r2SCAN+D4 predicts that LuAlH6 (R-3m) (at 2 GPa) has a theoretical smallest direct gap of 3.235 eV.

LAK predicts that Ga3 Mn2 Ni1 (P4/mmm) (remark: doubtful: it includes the strain energy of another functional's geometry) has a ΔE_f of -0.13 eV atom⁻¹.

GGA-PBEsol gives rock-salt HgSe (Fm-3m) (at 3 GPa) a density of states within about 0.2 eV of the Fermi energy of 0.477 states/eV per atom and a mean carrier speed at the Fermi energy of 7.187 10⁵ m/s.

HSE gives Au1 O1 S1 Y1 (Cmme) (+1% isotropic strain within the (001) plane) an electron effective mass m* of 0.74 m₀.

HSE predicts that N2 Pb1 Sn4 Zn1 (P6̄m2) has a theoretical E_g of 0.00 eV.

r²SCAN gives S8 W5 (C2/m) an average first-shell bond length around the S site of 2.461 Å.

GGA-PBEsol predicts that Ag2 As1 In1 Se4 (I4̄) has a volume per atom of 27.2 A^3/atom.

r2SCAN+rVV10 predicts that Br1 Co1 Te1 (P3m1) has a stiffness matrix element C13 of 12.22 GPa, a stiffness matrix element C33 of 26.89 GPa, a stiffness matrix element C44 of 5.71 GPa and a VRH Poisson's ratio of 0.281.

GGA-PBEsol gives Co1 Li4 N2 (Immm) a density of states within about 0.2 eV of the Fermi energy of 0.381 states/eV per atom, a DOS spin polarization near E_F of 54.16 %, a Voigt–Reuss–Hill shear modulus of 28.50 GPa, a VRH Young's modulus of 72.35 GPa, a VRH Poisson's ratio of 0.269 and a longitudinal sound velocity v_l (polycrystalline) of 6.246 km/s.

GGA-PBEsol predicts that ordered InP₀.₈Sb₀.₂ (I4̄m2) (uniaxially strained by -1.5% along [001]) has a volume per atom of 27.0 A^3/atom.

DFT-LDA predicts that C5 Fe1 O5 (C2/c) (at 2 GPa) has a theoretical E_g of 3.46 eV.

GGA-PBEsol gives Ag1 Li1 Sc2 Se4 (I4̄) a θ_D from elastic constants of 153.0 K.

r2SCAN0 predicts that ordered GeSe₀.₅Te₀.₅ (Cm) has a theoretical E_g of 1.40 eV.

PBEsol+D3(BJ) gives strontium stannate (SrSnO₃) (Imma) (uniaxially strained by +3.6% along [010]) an electron effective mass m* of 0.35 m₀.

r2SCAN+rVV10 gives Al1 Ge2 O6 Ta1 (R3̄) (R3̄-ordered, unlike-pair fraction 100%) an electron effective mass m* of 1.53 m₀.

B3PW91 gives Ag2 Rb1 Se2 Tl1 (P3̄m1) (P3̄m1-ordered, unlike-pair fraction 25%) a theoretical E_g of 1.19 eV.

DSH gives Fr3CuAg2As2 (C2/m) a theoretical smallest direct gap of 2.234 eV.

r²SCAN gives Mn5 Si3 (P6₃/mcm) (-0.5% isotropic strain within the (0001) plane) a lattice parameter along the a axis of 6.644 Å, a unit-cell parameter c of 4.543 Å, a density of 6.864 g/cm³, a mean NN distance of 2.280 Å, a minimum first-shell distance around Mn of 2.271 Å and a longest Mn bond length in the first coordination shell of 2.826 Å. In the lab, unstrained Mn5 Si3 (P63/mcm) shows a density of 6.02 g/cm³ (X-ray). In the lab, unstrained Mn5 Si3 (hexagonal, P63/mcm) shows a = 6.912, c = 4.81 Å.

DD-r2SCANH predicts that Mg1 P1 Rb1 (P4/nmm) has a theoretical smallest direct gap of 2.865 eV.

r²SCAN gives Pb1 Pd7 (Fm3̄m) a density of 12.47 g/cm³, a mean NN distance of 2.820 Å, a lattice parameter along the a axis of 7.975 Å and an average of the 12 shortest interatomic distances from the Pd site of 2.820 Å.

BEEF-vdW predicts that Cu2AgIn4 (R-3m) has a volume per atom of 22.6 A^3/atom.

SevenNet-0 (machine-learned potential) gives VW8 (I4/mmm) a Voigt–Reuss–Hill shear modulus of 32.93 GPa, a VRH Young's modulus of 95.32 GPa, a stiffness matrix element C11 of 362.7 GPa, a stiffness matrix element C12 of 266.7 GPa, a stiffness matrix element C13 of 270.7 GPa and a stiffness matrix element C33 of 366.0 GPa.

GGA-PBEsol predicts that TaPt2S4Te2 (C2/m) (+3% biaxial strain in the (001) plane) has a volume per atom of 22.7 A^3/atom.

r2SCAN+D3(BJ) gives C₄H₂₀Cl₆Ir₂O₆ (P1̄) a theoretical E_g of 2.45 eV.

WC gives Ni1 Pt2 Si3 Zr3 (P3m1) a hole eff. mass (directional harmonic avg.) of 1.210 m₀.

rigid-ion Morse (force field) predicts that ordered Ge₀.₅Sn₀.₂₅Si₀.₂₅O₂ (Pmmm) (uniaxially strained by +2% along [001], zero transverse strain) has an elastic strain energy of 5.920 meV per atom and a uniaxial stress (tension positive) of 9.415 GPa.

HSEsol+SOC predicts that Bi2 Fe1 Nb6 (P6̄2m) (ε_biax = -4.5% in the (112̄0) plane, all other strains zero) has a theoretical E_g of 0.00 eV.

vdW-DF2 gives Mn1 N2 Se2 (P3̄m1) (-1.5% isotropic strain within the (0001) plane) a magnetization M of 0.55 μ_B/atom.

r²SCAN predicts that Ag2 Cl6 In1 Li1 (R3) (in the LiAg₂BiCl₆ lattice) (remark: doubtful) has a hole eff. mass (directional harmonic avg.) of 3.312 m₀.

r²SCAN predicts that Mn1 Sn1 Sr1 (P4/nmm) (at 1 GPa) has a lattice parameter along the a axis of 4.647 Å, a unit-cell parameter c of 7.630 Å, a density of 5.266 g/cm³, a mean NN distance of 3.020 Å, a minimum first-shell distance around Sn of 2.829 Å and a longest Sn bond length in the first coordination shell of 2.829 Å. Experiment gives Mn1 Sn1 Sr1 (P4/nmm) at ambient pressure a = 4.659, c = 7.743 Å (diffraction).

RS-DDH predicts that Ge1 Mg2 O6 Zr1 (R3) has a theoretical E_g of 6.61 eV.

HSE predicts that Bi1 Cs1 In1 K1 (R3m) has a theoretical E_g of 0.61 eV.